Simulation summary

Q: What does HSE06 give for CdPb3S2Se2 (space group R3m, No. 160) (-3% uniaxial strain along [11-20])?
A: The average volume per atom is 26.6 A^3/atom.

Q: What does PBEsol give for In6As5N (space group P31m, No. 157) (-1% biaxial strain in the (10-10) plane)?
A: The average volume per atom is 25.2 A^3/atom.

Q: What does LDA give for Co2CaSi2 (space group I4/mmm, No. 139)?
A: The average volume per atom is 14.2 A^3/atom.

Task: estimate the HISS result for WTi2 (space group I4/mmm, No. 139) (+1.5% biaxial strain in the (001) plane).
Answer: average volume per atom 16.7 A^3/atom

Q: What does SevenNet-0 (machine-learned potential) give for LaC3O6H3 (space group R3m)?
A: The average volume per atom is 11.0 A^3/atom.

Q: What does HSE06 give for AuMn2Ge (space group P4/mmm, No. 123)?
A: The average volume per atom is 16.9 A^3/atom.

Q: What does PBEsol give for Zn2CdS2Se (space group I-4m2, No. 119)?
A: The average volume per atom is 22.0 A^3/atom.

Task: estimate the PBEsol result for CdSc2 (space group Cmcm, No. 63).
Answer: average volume per atom 21.9 A^3/atom

Q: What does HISS give for Ge5S2Se3 (space group R-3m)?
A: The average volume per atom is 21.1 A^3/atom.

Experiment gives unstrained BN (F-43m) a volume of 5.91 Å³/atom (diffraction).
Task: estimate the rev-vdW-DF2 result for rhombohedral BN (-1% uniaxial strain along [11-20]).
Answer: average volume per atom 8.8 A^3/atom

Task: estimate the MS-PBEl result for GaRh2V (space group Fm-3m, No. 225).
Answer: average volume per atom 13.7 A^3/atom

Q: What does PBEsol give for Ba6CoNi2Ge3 (space group Cm)?
A: The average volume per atom is 33.9 A^3/atom.

Q: What does Stillinger-Weber (force field) give for ZnHg4S4Se (space group R3m, No. 160)?
A: The average volume per atom is 24.7 A^3/atom.

Q: What does MACE-MPA-0+D3(BJ) (machine-learned potential) give for K2NaSc3Se6 (space group Cm)?
A: The average volume per atom is 24.8 A^3/atom.

Task: estimate the HSE06 result for Cu3InC (space group Pm-3m).
Answer: average volume per atom 13.1 A^3/atom

Experiment gives unstrained Zr2Se (Pnnm) a volume of 19.98 Å³/atom (diffraction).
Task: estimate the r2SCAN result for Zr2Se (space group P63/mmc) (+1% biaxial strain in the (11-20) plane).
Answer: average volume per atom 22.2 A^3/atom